Q: What does GFN1-xTB (tight binding) give for Si3C2Ge (P3m1) (at 4 GPa) (remark: doubtful: it relaxed to a cell whose proportions differ from the given one's by over 8%)?
A: The volume is 14.1 Å³ per atom.

Q: What does SCAN give for MoW4 (R-3m)?
A: The volume is 15.5 Å³ per atom.

Q: What does PET-OMat-S (machine-learned potential) give for KO (P-62m)?
A: The volume is 18.9 Å³ per atom.
Measurements on KO (Cmce) find a volume of 19.10 Å³/atom (diffraction).

Task: estimate the DFT (LDA) result for WMoSe4 (P-6m2).
Answer: volume 19.6 Å³ per atom

Q: What does rigid-ion Morse (force field) give for O4SiSn (Cmmm) (+2.4% (001) biaxial strain)?
A: The volume is 10.4 Å³ per atom.

Task: estimate the PET-OMAD-S (machine-learned potential) result for CuIn2 (I4/mmm).
Answer: volume 19.8 Å³ per atom

Q: What does PBE+D3 give for RbNaH2O2 (Pm)?
A: The volume is 16.1 Å³ per atom.

Task: estimate the DFT (LDA) result for Al2S3 (P61) (at 2 GPa).
Answer: volume 19.3 Å³ per atom

Task: estimate the rev-vdW-DF2 result for ReS4W (P21/m) (at 3 gigapascals).
Answer: volume 17.3 Å³ per atom

Task: estimate the revTPSS result for CaCdSn2 (P4/mmm) (+2.4% (001) biaxial strain).
Answer: volume 25.6 Å³ per atom

Task: estimate the DFT (PBEsol) result for Ge2Si (Imm2) (at 2 GPa).
Answer: volume 21.2 Å³ per atom

Task: estimate the EAM (force field) result for D022 Al3Ta (+2% strain applied along the [110] axis).
Answer: volume 16.9 Å³ per atom
In experiments on unstrained Al3Ta (I4/mmm), the volume is 15.75 Å³/atom (293 K, diffraction).

Q: What does SevenNet-l3i5 (machine-learned potential) give for Co6Ge2MgSi4 (P3m1) (+1% (0001) biaxial strain)?
A: The volume is 12.6 Å³ per atom.

Q: What does MACE-MPA-0 (machine-learned potential) give for Sb4SrZn4Zr (P2/m) (remark: doubtful: it relaxed to a cell whose proportions differ from the given one's by over 8%)?
A: The volume is 25.1 Å³ per atom.

Task: estimate the RPBE result for NbP (P63/mmc) (started as wurtzite).
Answer: volume 19.8 Å³ per atom

Q: What does DFT (r2SCAN) give for rock-salt AgCl (Fm-3m)?
A: The volume is 21.3 Å³ per atom.
In the lab, it shows a volume of 21.33 Å³/atom (diffraction).